DFT results

* Ba$_3$Se$_2$Po in P-3m1, neutral missing barium atom (v$_{Ba}$) (next to 6 Se), 24-atom cell, μ$_i$ = μ$_i$(pure element): r2SCAN E$_f$ 6.68 eV
* GdNaSe$_2$ in R-3m, sulfur atom occupying a selenium lattice site (S$_{Se}$), 25% S-doped: PBEsol unit-cell parameter a 4.092 Å, lattice constant c 20.40 Å, doped-site bond distance d$_{avg}$, averaged over the 6 nearest neighbours 2.860 Å, relative variation of the volume per atom -2.908 %
* InCe$_2$ in P6$_3$/mmc: HSE06 calculated electronic band gap 0.00 eV
* In2S3 in I41/amd, Ga substituting for In (site 1 of 3), 1 in 16: r2SCAN substitution energy E$_{sub}$ 0.32 eV
* FeTaSi in Pnma: r2SCAN unit-cell parameter a 6.153 Å, length of lattice vector b 3.725 Å, lattice constant c 6.890 Å [measured: a = 6.167 Å (Guinier powder X-ray diffraction, on the paper's own axes)]
* Cd$_2$Ge$_2$P$_3$As in C2, tellurium atom occupying an arsenic lattice site (Te$_{As}$), 1 out of 4: PBEsol+D3(BJ) calculated max. energy gap near E$_F$ 0.410 eV, calculated E$_{gap}$ (HOMO-LUMO) 0.000 eV
* BiSn$_5$In$_2$Ni$_4$ in P-42m: r2SCAN E$_f$ -0.11 eV per atom
* rock-salt HfC in Fm-3m, Br substituting for C, 1 in 16: r2SCAN unit-cell parameter a 4.697 Å, doped-site bond distance d$_{avg}$, averaged over the 6 nearest neighbours 2.551 Å, relative variation of the volume per atom 3.676 %
* PbCdBr2I2 in P-1: r2SCAN+rVV10 unit-cell parameter a 4.286 Å, length of lattice vector b 7.551 Å, lattice constant c 7.858 Å, mass density 5.685 g/cm^3, mean nearest-neighbor separation 2.918 Å, average distance from Pb to its 6 nearest neighbors 3.097 Å
* SnGaPd$_2$Sr in P4/nmm: r2SCAN unit-cell parameter a 4.660 Å, lattice constant c 10.04 Å, mass density 7.452 g/cm^3, mean nearest-neighbor separation 2.772 Å, smallest interatomic separation 2.543 Å
* V$_5$Ba$_5$O$_{14}$ in P-3m1, niobium atom occupying a vanadium lattice site (Nb$_{V}$) (site 2 of 3), 1 out of 5: AM05 (remark: doubtful: it includes the strain energy of another functional's geometry) substitution energy E$_{sub}$ 0.32 eV
* Ta2W2Ru in I4/mmm: r2SCAN unit-cell parameter a 3.184 Å, lattice constant c 15.99 Å